{"compound": "Na6SbBi", "space_group": "P-6m2", "system": "(11-20) surface, 8.0 Å film", "method": "GGA-PBEsol", "E_vac − EF [eV]": 3.55}
{"compound": "cubic palladium diselenide", "system": "(111) slab, 11.0 Å thick layer", "method": "GGA-PBE", "E_vac − EF [eV]": 5.40, "experiment": "PdSe2 (puckered pentagonal layered, Pbca): work function 4.88 eV (film, 20 layers, Kelvin probe force microscopy)"}
{"compound": "PdNiGe2", "space_group": "Pmm2, #25", "system": "(110) slab, 4.8 Å thick layer", "method": "GGA-PBE", "E_vac − EF [eV]": 4.64}
{"compound": "PtNiZn2", "space_group": "Pmmm", "system": "(110) surface, 6.4 Å film", "method": "GGA-PBEsol", "E_vac − EF [eV]": 5.02}
{"compound": "hexagonal tantalum disilicide", "system": "(0001) slab, 13.1 Å thick layer", "method": "GGA-PBE", "E_vac − EF [eV]": 4.19, "experiment": "TaSi2 (P6222): work function 4.71 eV (298 K)"}
{"compound": "PtSeTe", "space_group": "P3m1, #156", "system": "(11-20) slab, 5.9 Å thick layer", "method": "GGA-PBE", "E_vac − EF [eV]": 5.18}
{"compound": "Zr2TiN3", "space_group": "I4/mmm, #139", "system": "(001) slab, 20.3 Å thick layer", "method": "r2SCAN+rVV10", "E_vac − EF [eV]": 2.17}
{"compound": "TiVSi4", "space_group": "Amm2, #38", "system": "(010) slab, 5.2 Å thick layer", "method": "GGA-PBE", "E_vac − EF [eV]": 4.57}
{"compound": "Ru2FeSn", "space_group": "Fm-3m", "system": "(110) surface, 8.7 Å film", "method": "GGA-PBEsol", "E_vac − EF [eV]": 4.66}
{"compound": "ZrGe (zirconium monogermanide)", "space_group": "P63/mmc, #194", "system": "(10-10) slab, 9.9 Å thick layer", "method": "GGA-PBE", "E_vac − EF [eV]": 4.32}
{"compound": "CaPd2Si2", "space_group": "I4/mmm, #139", "system": "(100) slab, 4.2 Å thick layer", "method": "GGA-PBEsol", "E_vac − EF [eV]": 4.09}
{"compound": "NbP2 (niobium diphosphide)", "space_group": "C2/m, #12", "system": "(100) slab, 11.6 Å thick layer", "method": "rev-vdW-DF2", "E_vac − EF [eV]": 4.00}
{"compound": "Co2NiSi6", "space_group": "I4/mmm, #139", "system": "(100) slab, 7.6 Å thick layer", "method": "LDA", "E_vac − EF [eV]": 5.17}
{"compound": "YNbSe4", "space_group": "P2/m, #10", "system": "sheet, 2L", "method": "LDA", "E_vac − EF [eV]": 5.95}
{"compound": "C11b tungsten disilicide", "system": "(001) slab, 15.7 Å thick layer", "method": "r²SCAN", "E_vac − EF [eV]": 4.59, "experiment": "WSi2 (I4/mmm): work function 4.62 eV"}
{"compound": "tetragonal strontium nickel tungstate", "system": "(100) slab, 8.4 Å thick layer", "method": "GGA-PBE", "remark": "not the ground state", "E_vac − EF [eV]": 5.02}
{"compound": "CoAl2", "system": "(001) film, t ≈ 8 Å, outermost Al atoms replaced with Ga", "method": "GGA-PBEsol", "E_vac − EF [eV]": 4.07}
{"compound": "IrIn2", "space_group": "Fddd, #70", "system": "(010) slab, 5.0 Å thick layer", "method": "GGA-PBE", "E_vac − EF [eV]": 4.25}
{"compound": "D022 NbAl3", "space_group": "I4/mmm", "system": "(100) surface, 5.7 Å film", "method": "GGA-PBEsol", "E_vac − EF [eV]": 4.44}
{"compound": "rutile vanadium dioxide", "space_group": "P42/mnm, #136", "system": "(100) slab, 4.6 Å thick layer", "method": "GGA-PBE", "E_vac − EF [eV]": 5.52, "experiment": "VO2 (P21/c): work function 4.81 eV"}
{"compound": "HgSiCSe", "space_group": "R3m, #160", "system": "sheet, 4L", "method": "PBE+rVV10L", "E_vac − EF [eV]": 4.10}
{"compound": "RhGe (rhodium germanide)", "system": "(100) film, ca. 9 Å thick", "method": "GGA-PBE", "E_vac − EF [eV]": 4.61}
{"compound": "β-Sn", "space_group": "I41/amd", "system": "(101) surface, 22.7 Å film", "method": "GGA-PBEsol", "E_vac − EF [eV]": 4.11, "experiment": "Sn (I41/amd): work function 4.4 eV (clean surface in vacuum)"}
{"compound": "Mn2SbPSe6", "space_group": "R3, #146", "system": "sheet, 2L", "method": "r2SCAN+rVV10", "remark": "doubtful", "E_vac − EF [eV]": 4.83}
{"compound": "In2TeSe", "space_group": "P4/mmm, #123", "system": "(110) slab, 12.2 Å thick layer", "method": "GGA-PBE", "E_vac − EF [eV]": 4.49}
{"compound": "Hf2TiCN2", "space_group": "Imm2", "system": "(010) surface, 4.5 Å film", "method": "GGA-PBE", "E_vac − EF [eV]": 2.63}
{"compound": "V3B4", "space_group": "Immm, #71", "system": "(100) slab, 7.4 Å thick layer", "method": "r²SCAN", "E_vac − EF [eV]": 4.59}
{"compound": "L10 NiFe", "system": "(110) slab, 10.5 Å thick layer", "method": "r²SCAN", "E_vac − EF [eV]": 4.57}
{"compound": "InGaBi2", "space_group": "P42/nmc, #137", "system": "(001) slab, 4.9 Å thick layer", "method": "rSCAN", "E_vac − EF [eV]": 4.81}
{"compound": "HfTaC2", "space_group": "P4/mmm", "system": "(110) surface, 4.5 Å film", "method": "GGA-PBE", "E_vac − EF [eV]": 3.10}
{"compound": "MoPb2", "space_group": "P6222, #180", "system": "(0001) slab, 12.6 Å thick layer", "method": "GGA-PBEsol", "remark": "doubtful: the cell's symmetry or starting geometry may have kept it from a lower structure", "E_vac − EF [eV]": 4.18}
{"compound": "MnFeTe2", "space_group": "P-4m2, #115", "system": "sheet, 1 monolayer", "method": "LDA", "E_vac − EF [eV]": 4.51}